{"formula": "Na8Cr7WO16", "sg": "P2/m", "xc": "r2SCAN+U", "net magnetization [μ_B/atom]": 0.00}
{"formula": "RbCuSe2", "sg": "P4/mbm", "xc": "r2SCAN", "enthalpy of formation [eV/atom]": -0.68}
{"formula": "Cs2AgMnTe4", "sg": "I-4m2", "xc": "PBE", "PBE magnetic polarization μ_0M [T]": 0.00}
{"formula": "GdMg", "sg": "P4/mmm", "xc": "r2SCAN+rVV10", "net magnetization [μ_B/atom]": 0.00, "measured": "GdMg (Pm-3m): net moment = 2.5 μB/atom (roughly, the net moment of a canted state, at a low temperature, by magnetisation measurements)"}